Formula & Symmetry & Case & Theory & Remark & Result & lab value \\
\hline
triclinic Pd5PtGeSi2 & P1, no. 1 & neutral silicon-site vacancy (next to 8 Pd and 1 Pt), calculated in a cell of 27 atoms & DFT-r2SCAN & - & mean outward shift of the defect site's first shell of neighbours 0.050 Å; largest shift of a host atom 0.195 Å & - \\
cubic perovskite BZO & - & neutral barium-site vacancy, pure-element reservoirs, 40-atom supercell & DFT-PBE & doubtful: it includes the strain energy of another functional's geometry & formation energy 8.12 eV & - \\
gamma-InSe & R3m & S substituting for Se (site 1 of 2), 1 in 14 & r2SCAN+rVV10 & - & substitution energy -0.17 eV & - \\
rhombohedral Al2NP & R-3m, no. 166 & - & DFT-PBE & - & density of states within about 0.4 eV of the Fermi level 0.197 states/eV per atom & - \\
Sn3Ce & - & thin (111)-oriented layer, thickness ≈ 8 Å, Y substituted for the outermost Ce & DFT-PBE & - & spin polarisation near the Fermi level 49.40 %; largest spin moment on one atom 0.862 μB & - \\
trigonal GeBi2Sb2Te7 & P3m1, no. 156 & hafnium-for-antimony substitution (site 1 of 2), substituted fraction x = 1/6 & rVV10 & - & lattice constant a 4.434 Å; lattice constant c 23.91 Å; mean distance from the doped site to its 6 nearest neighbours 2.963 Å; change in volume per atom 0.338 % & - \\
GeBiGaSe4 & - & isolated sheet & optB88-vdW & - & ionization energy 5.60 eV & - \\
HfNbCN & R3m & neutral Hf-on-Nb antisite, 28-atom cell & DFT-r2SCAN & - & mean outward shift of the defect site's first shell of neighbours -0.002 Å; largest shift of a host atom 0.061 Å & - \\
AuBe & P213 & (001) surface, 11.6 Å film & PET-OMAD-S (machine-learned potential) & - & surface energy 1.32 J/m² & - \\
orthorhombic MoSeTe & Pnma, no. 62 & isolated sheet, 2 monolayers & DFT (LDA) & - & calculated band gap 0.00 eV & - \\
tetragonal ZnBa2N2 & I4/mmm, no. 139 & - & DFT (LDA) & - & volume 21.1 Å³ per atom & volume 22.51 Å³/atom (diffraction) \\
trigonal Zn2CdBeS4 & P3m1, no. 156 & neutral zinc-on-cadmium antisite, pure-element reservoirs, 32-atom supercell & DFT-PBEsol & - & formation energy -0.60 eV & - \\